Simulation summary

When AuInSn$_{2}$ (P-3m1) is calculated with DFT (PBEsol), the mean atomic volume is 25.7 A^3/atom. When Li$_{2}$BiNbO$_{6}$ (R3) is calculated with MACE-MPA-0+D3(BJ) (machine-learned potential), the mean atomic volume is 11.3 A^3/atom. We ran DFT (PBE) on MgAgP2 (P-6m2) (at 6 GPa) and found that its mean atomic volume is 19.0 A^3/atom. When ZnV2O4 (I41/a) is calculated with PBE+U, the mean atomic volume is 11.2 A^3/atom. In experiments on ZnV2O4 (Fd-3m), the volume is 10.62 Å³/atom (diffraction). We ran PET-OMat-S+D3(BJ) (machine-learned potential) on RbOH (Cmcm) (+2% biaxial strain in the (001) plane) and found that its mean atomic volume is 17.5 A^3/atom. When PdPt$_{2}$Te$_{3}$ (Cmc2$_{1}$) is calculated with PET-MAD-S 1.6 (machine-learned potential), the mean atomic volume is 22.2 A^3/atom. We ran DFT (PBE) on fluorite-type tin(IV) oxide (Fm-3m) and found that its mean atomic volume is 11.7 A^3/atom. Measurements on SnO2 (P42/mnm) find a volume of 11.91 Å³/atom (diffraction). We ran DFT (PBE) on KBiZrTiO6 (Cm, no. 8) and found that its mean atomic volume is 17.5 A^3/atom. We ran DFT (PBE) on YCo3As3 (Ama2) and found that its mean atomic volume is 16.9 A^3/atom. We ran non-SCC DFTB (tight binding) on SiC (P-6m2) and found that its mean atomic volume is 11.6 A^3/atom. As measured, SiC (27-layer polytype, R3m) has a volume of 10.34 Å³/atom (diffraction). We ran DFT (PBE) on cubic sodium tetraselenoantimonate (biaxially strained by -1.2% in the (001) plane) and found that its mean atomic volume is 26.6 A^3/atom. Measurements on unstrained Na3SbSe4 (I-43m) find a volume of 26.38 Å³/atom (diffraction). When diamond-cubic elemental tin (at 3 GPa) is calculated with RPBE, the mean atomic volume is 35.2 A^3/atom. When Sn (Fd-3m) at ambient pressure is measured, the volume is 34.19 Å³/atom (diffraction). We ran GFN1-xTB (tight binding) on Si$_{6}$CGe$_{5}$ (P3m1) (biaxially strained by -0.8% in the (0001) plane) and found that its mean atomic volume is 20.7 A^3/atom. We ran PET-OMat-S (machine-learned potential) on TaV$_{3}$O$_{8}$ (Cmmm) and found that its mean atomic volume is 10.9 A^3/atom. We ran PET-OMat-S+D3(BJ) (machine-learned potential) on Sb$_{2}$S$_{3}$ (diantimony trisulfide) (R-3m) and found that its mean atomic volume is 23.9 A^3/atom. In experiments on Sb2S3 (Pnma), the volume is 24.41 Å³/atom (diffraction). We ran CHGNet 0.3.0+D3(BJ) (machine-learned potential) on tetragonal barium metatitanate (P4mm) (biaxially strained by +0.75% in the (100) plane) and found that its mean atomic volume is 13.2 A^3/atom. As measured, unstrained BaTiO3 (P4mm) has a volume of 12.81 Å³/atom (298 K, diffraction). When SbNiS$_{3}$ (C2/m) (at 4.5 GPa) is calculated with r2SCAN+rVV10, the mean atomic volume is 18.1 A^3/atom. We ran DFT (PBEsol) on vacancy-ordered double perovskite cesium hexabromoplatinate(IV) and found that its mean atomic volume is 33.2 A^3/atom. We ran MACE-MPA-0 (machine-learned potential) on Rh$_{3}$Si$_{2}$ (P-3m1) (biaxially strained by +1.5% in the (10-10) plane) and found that its mean atomic volume is 14.3 A^3/atom. When BaPbZr2O6 (P4/mmm) (+0.8% uniaxial strain along [001]) is calculated with PET-OMAD-S (machine-learned potential), the mean atomic volume is 14.5 A^3/atom. When Hf5ZrN6 (P-6m2) (at 4 GPa) is calculated with r2SCAN meta-GGA, the mean atomic volume is 11.4 A^3/atom. When MnO (manganous oxide) (R-3m) (biaxially strained by -1% in the (0001) plane) is calculated with DFT (PBE), the mean atomic volume is 10.8 A^3/atom. Measurements on unstrained MnO (Fm-3m) find a volume of 10.97 Å³/atom (diffraction). We ran rVV10 on SnCd3Se3Te (P4mm) and found that its mean atomic volume is 26.5 A^3/atom. When LiCrS2 (P-3m1) is calculated with PET-OMat-S (machine-learned potential) (remark: not the ground state), the mean atomic volume is 15.9 A^3/atom. In the lab, it shows a volume of 15.57 Å³/atom (diffraction).